Calculated properties

BaN2 [I4/mmm] | rVV10 | volume: 19 Å3/atom [expt.: BaN2 (C2/c): volume 18.37 Å³/atom (295 K, diffraction)]